Computed values

Calculations on Si5C [C2/m] with DFT (PBE) yield a density of states within about 0.4 eV of the Fermi level of 0.107 states/eV per atom.
With PET-OMAD-S (machine-learned potential), we obtain for MgSrSe₂ [P4/mmm, tetragonal] an elastic constant C44 of 22.70 GPa, a Poisson's ratio (Hill average) of 0.256, a longitudinal speed of sound in a polycrystal of 4.652 km/s, a transverse speed of sound in a polycrystal of 2.666 km/s and an elastic Debye temperature of 298.8 K.
Calculations on Sn₃Cd₂ZnO₆ [Cm, monoclinic] with SevenNet-l3i5+D3(BJ) (machine-learned potential) yield an energy of formation of -1.18 eV per atom.
With PBE+D3(BJ), we obtain for Cd₂CaSb₂ (101̄1) [P3̄m1, trigonal] (14.2 Å thick film) an ionization potential of 4.30 eV.
Calculations on PtRu₂ (010) [Immm, orthorhombic] (9.6 Å thick film) with LDA+SOC yield a density of states within about 0.2 eV of the Fermi level of 1.258 states/eV per atom.
With r2SCAN meta-GGA, we obtain for wurtzite CdTe a volume of 35.3 Å³ per atom. In experiments on CdTe (F-43m), the volume is 34.01 Å³/atom (diffraction).
With AM05, we obtain for an O dopant on a C site (OC) (site 1 of 2) in Ta₂HfC₃ [C2/m, monoclinic] (substitution level 1/15) a density of states within about 0.4 eV of the Fermi level of 0.272 states/eV per atom.
Calculations on a 2D sheet of VTa₃Se₈ [C2/m, monoclinic] (1 layer thick) with r2SCAN meta-GGA (remark: doubtful: it includes the strain energy of another functional's geometry) yield an energy of formation of -0.88 eV per atom.
Calculations on a neutral Si-on-P antisite (site 3 of 3) in a sheet of SiP (36-atom cell) with r2SCAN meta-GGA (remark: doubtful) yield an ionization potential of 5.71 eV.
Calculations on AlInO₃ [R32, rhombohedral] with DFT (PBE) yield a mean electron mass of 0.25 electron masses.
Calculations on a B dopant on a N site (BN) (next to 2 Ti and 4 Zr) in ordered Zr₀.₅Ti₀.₅N [P2/m, monoclinic] (substitution level 1/16) with DFT (PBEsol) yield a substitution energy of 2.67 eV.
Calculations on a P dopant on a Sn site (PSn) in SnAlSrH [P3m1, trigonal] (substitution level 1/9) with PET-OMat-S (machine-learned potential) yield a substitution energy of -0.56 eV.
Calculations on TaZr₃Te₈ [P2/m, monoclinic] with PET-OMat-S (machine-learned potential) (remark: doubtful: it includes the strain energy of another functional's geometry) yield an energy of formation of -0.72 eV per atom.
With DFT (PBE), we obtain for an As substitutional (AsSe) (site 2 of 2) in Se [C2, monoclinic] (+2% (112̄0) epitaxial strain, dopant fraction 1/24) (remark: doubtful: it includes the strain energy of another functional's geometry) a substitution energy of 0.22 eV.
Calculations on a slab model of the (100) surface of ordered W₀.₅Mo₀.₅Si₂ (approximately 8 Å in thickness, {001}-oriented with respect to the parent tetragonal axes) with DFT (PBE) yield a lattice constant a of 3.224 Å, a lattice constant b of 6.447 Å, a mean distance to the nearest neighbour of 2.548 Å and a height between the outermost atoms of 6.347 Å.
With DFT-LDA, we obtain for CrSi₂ (0001) [P6₄22, hexagonal] (12.6 Å thick film) (remark: doubtful: it includes the strain energy of another functional's geometry) a surface energy of 2.22 J/m².
With r²SCAN+D3(BJ), we obtain for MoWS₂Se₂ [Cm, monoclinic] a hole mass (harmonic mean over directions) of 0.824 m_e.
With PBE+D3(BJ), we obtain for In4Se3S [Pmn21] a mean electron mass of 0.09 electron masses.
Calculations on ordered Ga₀.₅Al₀.₅Sb (010) [Cm, monoclinic] (11.2 Å thick film) with DFT (PBE) yield a surface energy of 0.30 J/m².
With vdW-DF-C09, we obtain for NbS2 [P42/mnm] a density of states within about 0.2 eV of the Fermi level of 0.497 states/eV per atom.
With r2SCAN meta-GGA, we obtain for Al₅PAs₃Sb (112̄0) [R3m, rhombohedral] (4.0 Å thick film) a surface energy of 0.62 J/m².
Calculations on monoclinic HfO₂ (010) (10.3 Å thick film) with rSCAN yield an electron affinity of 1.61 eV. As measured, HfO2 (phase not stated) has an electron affinity of 2.7 eV.
Calculations on BC8 C (001) (6.7 Å thick hydrogen-passivated film) with DFT (PBEsol) yield an ionization potential of 3.59 eV.
With DFT (PBEsol), we obtain for SnMgN₂ [R3m, rhombohedral] a volume of 14.0 Å³ per atom.
Calculations on ordered WS₀.₂₅Se₁.₇₅ [Pm, monoclinic] with PBE+D3(BJ) yield a calculated widest gap near the Fermi level of 0.851 eV and a calculated gap between filled and empty levels of 0.851 eV.
With r2SCAN meta-GGA, we obtain for Sn₂Si₃C₄Ge (112̄0) [P3m1, trigonal] (5.2 Å thick film) (remark: doubtful: it includes the strain energy of another functional's geometry) a surface energy of 1.32 J/m².
Calculations on the neutral Fe vacancy (VFe) in Ni₃FeB₄ [Pm, monoclinic] (periodic cell with 32 atoms) with r2SCAN meta-GGA yield a density of states within about 0.4 eV of the Fermi level of 0.322 states/eV per atom, a spin polarisation near the Fermi level of -4.70 %, a net spin moment of the cell of 4.004 μB and a largest spin moment on one atom of 1.629 μB.
Calculations on the neutral Se vacancy (VSe) in MoSeTe [P6̄m2, hexagonal] (24-atom cell, chemical potentials of the pure elements) with DFT-LDA yield a defect formation energy of 3.58 eV.
With PBE+D3(BJ), we obtain for a Bi dopant on a Mo site (BiMo) (site 1 of 3) in Mo₃WS₂Se₆ [Cm, monoclinic] (substitution level 1/6) a substitution energy of 5.35 eV.
Calculations on Au₄GaBa [P6/mmm, hexagonal] with DFT-LDA yield a volume of 22.0 Å³ per atom.
Calculations on ZrHf₂STe₃Se₂ [Cm, monoclinic] with rev-vdW-DF2 yield a density of states within about 0.4 eV of the Fermi level of 0.233 states/eV per atom and an energy of mixing from Hf2ZrSSe5 and Hf2ZrSTe5 in the Cm structure of 5.048 meV/atom.
With MACE-MPA-0 (machine-learned potential), we obtain for Co₂LaGe₂ [I4/mmm, tetragonal] a volume of 17.2 Å³ per atom.